Formula & Symmetry & System & Theory & Remark & Result & lab value \\
\hline
Sc2Ru3Ga & #65 & in the Sc2Ru3Sn lattice & r²SCAN+SOC & - & density of states within about 0.2 eV of the Fermi energy 0.939 states/eV per atom & - \\
Pb2MgS3 & #164 & - & PET-OMat-S (machine-learned potential) & - & compression modulus 57 GPa & - \\
Cd2Zn2Se3Te & #8 & - & DFT (LDA) & doubtful: it includes the strain energy of another functional's geometry & ΔHf -0.53 eV per atom & - \\
WSCl4 & #2 & 1.5 GPa & DFT (r2SCAN) & - & computed minimum vertical band gap 1.924 eV & - \\
La3As2P & P-3m1 & - & DFT (r2SCAN) & - & volume 29.2 Å3/atom & - \\
LaTi2Ir3 & #123 & - & DFT (r2SCAN) & - & density of states within about 0.4 eV of the Fermi energy 0.512 states/eV per atom; highest Γ-point phonon frequency of the simulation cell 326.9 cm⁻¹ & - \\
cristobalite-type PNO & #24 & -0.8% uniaxial strain parallel to [100] & DFT (r2SCAN) & - & εs 6.0 & - \\
Na2MgHfTe4 & #10 & - & PET-OMAD-S (machine-learned potential) & - & volume 28.1 Å3/atom & - \\
CdAlBiTe & #160 & - & DFT (r2SCAN) & - & θD from elastic constants 189.4 K & - \\
Hf3NiIr2Cu3Al3 & #44 & - & DFT (r2SCAN) & - & average distance from Ni to its 8 nearest neighbors 2.640 Å & - \\
NaLiSeO4 & #82 & - & PBEsol+D3 & - & minimum optical phonon frequency ω_min at the Γ point (imaginary modes negative) 112.7 cm⁻¹ & - \\
scheelite-type SrMoO4 & #88 & (001) in-plane biaxial strain of +1.5%, no out-of-plane cell relaxation & DFT-PBEsol & without LO-TO splitting & highest-frequency Γ mode without LO–TO splitting 880 cm⁻¹ & unstrained SrMoO4 (I41/a): highest zone-centre phonon = 887 cm⁻¹ (powder, Raman) \\
RuMo3C2N2 & #164 & - & DFT-PBEsol & - & density of states within about 0.2 eV of the Fermi energy 0.395 states/eV per atom; Voigt–Reuss–Hill shear modulus 242.0 GPa; Hill Young's modulus EH 598.1 GPa; stiffness matrix element C11 643.1 GPa; stiffness matrix element C12 212.1 GPa; stiffness matrix element C13 214.8 GPa & - \\
BeCuP & #216 & - & MACE-MPA-0+D3(BJ) (machine-learned potential) & - & minimum optical phonon frequency ω_min at the Γ point (imaginary modes negative) 206.4 cm⁻¹ & - \\
3R-MoSe2 & - & +0.75% uniaxial strain parallel to [11-20] & GFN1-xTB (tight binding) & without LO-TO splitting & highest-frequency Γ mode without LO–TO splitting 289 cm⁻¹ & MoSe2 (2H, P63/mmc): highest zone-centre phonon = 353 cm⁻¹ (few layers, film, 2 layers, 300 K, confocal Raman) \\
HfGeTe & #129 & - & DFT (LDA) & - & volume 20.2 Å3/atom & volume = 21.22 Å³/atom (diffraction) \\
ZrAlSe & #129 & - & DFT (r2SCAN) & without LO-TO splitting & highest-frequency Γ mode without LO–TO splitting 382 cm⁻¹ & - \\
Al4NP2Sb & #115 & -1.6% (110) biaxial strain & hybrid DFT (HSE06) & - & computed minimum vertical band gap 0.859 eV; energy relative to the unstrained structure 4.961 meV per atom; direction-averaged in-plane stress σip (positive for tension) -2.667 GPa & - \\
Li4SO3H4 & #6 & - & DFT (r2SCAN) & doubtful: the cell and its end members may not have kept one structure & energy of mixing ΔE_mix (reference states: LiOH and LiSH, both in space group Ama2) 37.89 meV per atom & - \\
Co3Al2B2 & #65 & - & DFT-PBEsol & without LO-TO splitting & highest-frequency Γ mode without LO–TO splitting 879 cm⁻¹ & - \\
Mo2SSe2Te & #160 & +2.4% (0001) biaxial strain & r²SCAN+D3(BJ) & - & minimum optical phonon frequency ω_min at the Γ point (imaginary modes negative) 27.98 cm⁻¹ & - \\
Li2PtO3 & C2/m & +2.25% uniaxial strain along [100], other dimensions held & rVV10 & - & computed minimum vertical band gap 2.007 eV & unstrained Li2PtO3 (C2/m): band gap = 2.3 eV (UV-visible reflectance) \\
Cu2AgZn & P4/mmm & on the lattice of Pd2AgZn & DFT-PBEsol & - & density of states within about 0.2 eV of the Fermi energy 0.306 states/eV per atom; average Fermi velocity 9.866 10⁵ m/s & - \\
ZrHgS2 & #166 & - & DFT (LDA) & - & computed minimum vertical band gap 0.414 eV & - \\
Ti3TaAl4 & #5 & - & BEEF-vdW & - & ΔHf -0.30 eV per atom & - \\
Ga3AlN3P & #156 & - & DFT (LDA) & - & volume 13.0 Å3/atom & - \\
CaZnO2 & #115 & - & DFT-PBEsol & - & volume 13.0 Å3/atom & - \\
MgCu2S2 & R-3m & on the lattice of MgCu2Se2 & hybrid DFT (HSE06) & - & computed energy band gap 1.35 eV & - \\
Zr3V3C2N4 & #156 & - & MACE-MPA-0 (machine-learned potential) & - & stiffness matrix element C44 140.5 GPa; ν (Hill average) 0.287; isotropic aggregate VP 7.854 km/s; isotropic aggregate VS 4.294 km/s; θD from elastic constants 647.4 K & - \\
TiNiCuAl & #216 & - & MACE-MPA-0 (machine-learned potential) & without LO-TO splitting & highest-frequency Γ mode without LO–TO splitting 283 cm⁻¹ & - \\
V4Ni & C2/m & - & PET-OMat-S (machine-learned potential) & - & volume 12.8 Å3/atom & - \\
KSnS3 & #2 & (001) in-plane biaxial strain of -4.5%, no out-of-plane cell relaxation & hybrid DFT (HSE06) & - & computed energy band gap 2.39 eV & - \\